Calculated properties

We ran LDA on Pd2ScHg (space group #225) and found that its density of states within about 0.2 eV of the Fermi level is 0.602 states/eV per atom. We ran WC on Cs2YAgF6 (space group #225) (+4.5% equibiaxial strain in (110)) and found that its volume is 20.0 Å³ per atom. We ran LDA on PtAlPb (space group #74) and found that its lattice constant a is 5.605 Å, its lattice constant b is 6.092 Å, its lattice constant c is 6.643 Å, its density is 12.57 g/cm³ and its mean distance to the nearest neighbour is 2.704 Å. We ran PET-MAD-S 1.6 (machine-learned potential) on hexagonal BaTiO3 (space group P63/mmc) (-2% uniaxial strain along [1-100]) and found that its volume is 13.0 Å³ per atom. Measurements on unstrained BaTiO3 (P63/mmc) find a volume of 13.21 Å³/atom (296 K, diffraction).